Calculated properties

Task: estimate the GW (G0W0 from r²SCAN) result for a S dopant on an O site (site 3 of 3) in brownmillerite-type Al2Ca2O5 (substituted fraction x = 1/20).
Answer: theoretical widest gap near the Fermi level 5.758 eV and theoretical gap between filled and empty levels 5.758 eV

Task: estimate the HSE06 result for a neutral Se vacancy (next to 2 Mg and 4 Pb) in MgPbSe2 (No. 2) (calculated in a cell of 32 atoms).
Answer: theoretical widest gap near the Fermi level 0.922 eV and theoretical gap between filled and empty levels 0.922 eV

Task: estimate the GGA-PBEsol result for ordered Mg0.2Cd0.8Se0.2Te0.8 (No. 8).
Answer: theoretical widest gap near the Fermi level 0.839 eV and theoretical gap between filled and empty levels 0.839 eV

Task: estimate the r²SCAN result for a Te dopant on a S site (next to 2 Hg, 1 Mg and 1 Zn) in ordered Mg0.4Hg0.4Zn0.2S (No. 8) (substituted fraction x = 1/15).
Answer: theoretical widest gap near the Fermi level 1.362 eV and theoretical gap between filled and empty levels 1.362 eV

Q: What does r²SCAN+rVV10 give for a sheet of Sn4SSe7?
A: The theoretical widest gap near the Fermi level is 1.093 eV and the theoretical gap between filled and empty levels is 1.093 eV.

Task: estimate the HSE06 result for a neutral Se vacancy in CsHSe (No. 2) (calculated in a cell of 36 atoms).
Answer: theoretical widest gap near the Fermi level 3.455 eV and theoretical gap between filled and empty levels 3.455 eV

Q: What does HSE06 give for Mg3Cd3S4Te2 (Pm)?
A: The theoretical widest gap near the Fermi level is 1.833 eV and the theoretical gap between filled and empty levels is 1.833 eV.

Task: estimate the M08-SO result for Al6AsNP4 (No. 6).
Answer: theoretical widest gap near the Fermi level 3.101 eV and theoretical gap between filled and empty levels 3.101 eV

Q: What does SOGGA give for Al3As7Ga4 (No. 44)?
A: The theoretical widest gap near the Fermi level is 0.940 eV and the theoretical gap between filled and empty levels is 0.940 eV.

Task: estimate the TPSSh result for Sb substituting for P in BSi2P (I-42d) (1 in 16).
Answer: theoretical widest gap near the Fermi level 0.775 eV and theoretical gap between filled and empty levels 0.775 eV

Q: What does DD-r²SCANH give for a N dopant on an O site (3-fold site) in AlGeLaO5 (No. 15) (substituted fraction x = 1/20)?
A: The theoretical widest gap near the Fermi level is 4.385 eV, the theoretical gap between filled and empty levels is 4.385 eV, the net spin moment of the cell is 1 μB and the largest spin moment on one atom is 0.681 μB.

Task: estimate the GGA-PBEsol result for an As dopant on a Te site in chalcopyrite AgAlTe2 (substituted fraction x = 1/16) (remark: doubtful: the moment doesn't fit the electron count, so bands are partly filled on this k-mesh).
Answer: theoretical widest gap near the Fermi level 1.016 eV and theoretical gap between filled and empty levels 0.000 eV
Experimentally, undoped AgAlTe2 (I-42d) has a band gap of 2.27 eV.

Task: estimate the HSE06 result for AsBiTe4Tl2 (No. 10).
Answer: theoretical widest gap near the Fermi level 0.407 eV and theoretical gap between filled and empty levels 0.407 eV

Q: What does HSE06 give for Mo substituting for Ga in Ga2Te5 (I4/m) (1 in 8) (remark: doubtful)?
A: The theoretical widest gap near the Fermi level is 0.578 eV.
In the lab, Ga2Te5 (I4/m) shows a smallest direct gap of 1.36 eV (film, optical absorption corrected for scattering).

Task: estimate the HSE06 result for zinc blende AsIn.
Answer: theoretical widest gap near the Fermi level 0.361 eV and theoretical gap between filled and empty levels 0.361 eV
As measured, AsIn (F-43m) has a band gap of 0.36 eV.

Task: estimate the LDA result for a C dopant on a Ga site in chalcopyrite CuGaS2 (C doping level: 10%) (remark: doubtful: the cell's symmetry or starting geometry may have kept it from a lower structure).
Answer: theoretical widest gap near the Fermi level 0.488 eV and theoretical gap between filled and empty levels 0.000 eV
Experimentally, undoped CuGaS2 (I-42d) has a band gap of 2.43 eV.

Q: What does PBE0 give for AsP2Rb2 (No. 69)?
A: The theoretical widest gap near the Fermi level is 1.877 eV and the theoretical gap between filled and empty levels is 1.877 eV.

Task: estimate the r²SCAN result for a Lu dopant on a La site in La2O7Zr2 pyrochlore (substituted fraction x = 1/8).
Answer: theoretical widest gap near the Fermi level 4.462 eV and theoretical gap between filled and empty levels 4.462 eV

Q: What does r²SCAN give for a neutral Rh-on-Se antisite defect in NaRhSe2 (No. 166) (calculated in a cell of 28 atoms)?
A: The theoretical widest gap near the Fermi level is 0.654 eV and the theoretical gap between filled and empty levels is 0.000 eV.

Q: What does HSE03 give for a two-dimensional structure of ordered HfS1.5Se0.5?
A: The theoretical widest gap near the Fermi level is 1.509 eV and the theoretical gap between filled and empty levels is 1.509 eV.

Q: What does vdW-DF2 give for a neutral In-on-Ga antisite defect (site 2 of 2) in Al2Ga2In3P7 (No. 160) (calculated in a cell of 42 atoms)?
A: The theoretical widest gap near the Fermi level is 0.836 eV and the theoretical gap between filled and empty levels is 0.836 eV.

Task: estimate the HSE06 result for a Ge dopant on an In site (site 2 of 4) in ordered In0.5Ga0.5N (No. 8) (substituted fraction x = 1/8).
Answer: theoretical widest gap near the Fermi level 1.342 eV and theoretical gap between filled and empty levels 0.000 eV
In experiments on In0.5Ga0.5N (alloy, wurtzite, P63mc), the band gap is 1.75 eV (film, 295 K, optical absorption).

Task: estimate the HSE06 result for Ga substituting for Al in CuAlSSe (I212121) (1 in 8).
Answer: theoretical widest gap near the Fermi level 2.483 eV and theoretical gap between filled and empty levels 2.483 eV

Task: estimate the HSE06 result for Pb substituting for Ag in chalcopyrite AgAlS2 (I-42d) (1 in 8).
Answer: theoretical widest gap near the Fermi level 2.421 eV and theoretical gap between filled and empty levels 0.000 eV
In experiments on undoped AgAlS2 (I-42d), the band gap is 3.13 eV (single crystal, room-temperature gap).

Task: estimate the HSE06 result for an As dopant on an In site in tetragonal AgInS2 (substituted fraction x = 1/10).
Answer: theoretical widest gap near the Fermi level 1.327 eV and theoretical gap between filled and empty levels 1.327 eV
In experiments on undoped AgInS2 (chalcopyrite, I-42d), the band gap is 1.9 eV (direct, at unspecified low temperature, electroreflectance).

Q: What does HSE06+D3(BJ) give for tetradymite Bi2STe2?
A: The theoretical widest gap near the Fermi level is 0.546 eV and the theoretical gap between filled and empty levels is 0.546 eV.
Experiment gives it a band gap of 0.22 eV (polycrystal, from the Seebeck coefficient against temperature).

Q: What does HSE06 give for Ga4BAs3Sb2 (Cm)?
A: The theoretical widest gap near the Fermi level is 0.940 eV and the theoretical gap between filled and empty levels is 0.940 eV.

Q: What does B1WC give for a vanadium dopant on a Hf site in tetragonal HfO2 (V doping level: 12.5%)?
A: The theoretical widest gap near the Fermi level is 2.238 eV, the theoretical gap between filled and empty levels is 2.238 eV, the net spin moment of the cell is 1 μB and the largest spin moment on one atom is 0.957 μB.
As measured, undoped HfO2 (monoclinic, P21/c) has a band gap of 5.7 eV.

Q: What does HSE06 give for a Ge dopant on a Pb site (site 2 of 2) in O3PbTi (No. 15) (substituted fraction x = 1/8)?
A: The theoretical widest gap near the Fermi level is 3.518 eV and the theoretical gap between filled and empty levels is 3.518 eV.

Task: estimate the HSE06+D3(BJ) result for SSb2Te2 (No. 166).
Answer: theoretical widest gap near the Fermi level 0.420 eV and theoretical gap between filled and empty levels 0.420 eV

Q: What does GGA-PBEsol give for a Ta dopant on a vanadium site in NbO5V (No. 11) (Ta doping level: 12.5%)?
A: The theoretical widest gap near the Fermi level is 1.647 eV and the theoretical gap between filled and empty levels is 1.647 eV.

Q: What does HSE06 give for ordered In0.875Ga0.125P (No. 42)?
A: The theoretical widest gap near the Fermi level is 1.489 eV and the theoretical gap between filled and empty levels is 1.489 eV.